Be2CdZnO4 in P3m1
functional: DD-r2SCANH+SOC
theoretical minimum vertical band gap: 2.682 eV

SnGeSi4 in Imm2
functional: M05-2X
theoretical minimum vertical band gap: 2.664 eV

LaAgSeTe in R-3m
functional: r2SCANh
theoretical minimum vertical band gap: 2.410 eV

Pb2CdSSe2 in Imm2
functional: PBEsol
theoretical minimum vertical band gap: 0.930 eV

In2GeBr2I2 in C2/m, using the In2SnBr2I2 cell parameters
functional: HSE06
theoretical minimum vertical band gap: 1.847 eV

AlGa2PAs2 in I-4m2, +2% uniaxial strain along [100]
functional: HSE06
theoretical minimum vertical band gap: 2.038 eV

c-BP, (110) in-plane biaxial strain of -3%, no out-of-plane cell relaxation
functional: LDA
theoretical minimum vertical band gap: 3.164 eV
observed: BP (F-43m): smallest direct gap 4.25 eV (film, photo- and electroreflectance)

ScAl2N3 in I-4m2, uniaxial [100] strain of -2.25%
functional: HSE06
theoretical minimum vertical band gap: 3.523 eV

Li2TlAsO4 in I-42m
functional: TPSSh
theoretical minimum vertical band gap: 3.722 eV

Fr2K6Te3Se in Fmm2, using the Fr2Rb6Te3Se cell parameters
functional: PBEsol
theoretical minimum vertical band gap: 1.638 eV

C2BrNO in P-1, external pressure of 1.5 GPa
functional: HSE06+D3
theoretical minimum vertical band gap: 4.145 eV

Mg2Cd3SSe4 in R3m, biaxial ε∥ = -1.5%, (0001) plane
functional: r2SCAN0
theoretical minimum vertical band gap: 2.941 eV

ScO2 in C2/m, uniaxial [100] strain of +3%
functional: optB88-vdW
theoretical minimum vertical band gap: 3.248 eV

Na2ThAu2Se4 in C2/m
functional: HSE06
theoretical minimum vertical band gap: 0.675 eV
harmonic mean of the directional hole effective masses: 0.314 m_0

YAgSe2 in P3m1
functional: LDA
theoretical minimum vertical band gap: 1.420 eV

CaBi2HfO6 in R3
functional: QSGW
theoretical minimum vertical band gap: 5.420 eV

CsIn4Br5 in I4/m
functional: HSE06
theoretical minimum vertical band gap: 2.691 eV

Mg4ZnS4Te in I-4
functional: LC-ωPBE
theoretical minimum vertical band gap: 8.666 eV

Pb3Sn3SeS5 in Cm, biaxial ε∥ = +0.75%, (100) plane
functional: r2SCANh
theoretical minimum vertical band gap: 1.355 eV

low-pressure Mg3BN3, external pressure of 8 GPa
functional: HSE06
theoretical minimum vertical band gap: 2.691 eV

GaBrI2 in P-1, external pressure of 2 GPa
functional: r2SCAN+D4
theoretical minimum vertical band gap: 2.269 eV

Cs5AuO2Se in P4/mmm, using the Cs5AuO2Te cell parameters
functional: HSE06
theoretical minimum vertical band gap: 2.263 eV

Ga2Y2BN5 in Imm2
functional: r2SCAN
theoretical minimum vertical band gap: 1.211 eV

MgSiP2 in Cm
functional: LDA
remark: doubtful: the gap is so narrow that the bands may be crossed or inverted
theoretical minimum vertical band gap: 0.150 eV
observed: MgSiP2 (chalcopyrite, I-42d): band gap 2.34 eV (UV-vis-NIR transmittance)

Ga3SiCN3 in Pm
functional: SCAN+rVV10
theoretical minimum vertical band gap: 2.968 eV

Ag4TeS7 in P1
functional: HSE06
theoretical minimum vertical band gap: 2.374 eV

BaTaNbO6 in Cm, uniaxial [001] strain of -0.75%
functional: HSE06
theoretical minimum vertical band gap: 5.280 eV

Cs2LaBiS4 in P2/m
functional: r2SCAN0
theoretical minimum vertical band gap: 3.763 eV

Ga4AlBSb6 in P3m1
functional: r2SCAN0
remark: doubtful
theoretical minimum vertical band gap: 0.415 eV

Mg7CdO8 in Pmmm
functional: DD-r2SCANH
theoretical minimum vertical band gap: 6.803 eV

CuCd2GaSe4 in I-42m
functional: GW (G₀W₀@r2SCAN)
theoretical minimum vertical band gap: 0.803 eV

tetragonal ZrOS in P4/nmm
functional: LDA
theoretical minimum vertical band gap: 0.553 eV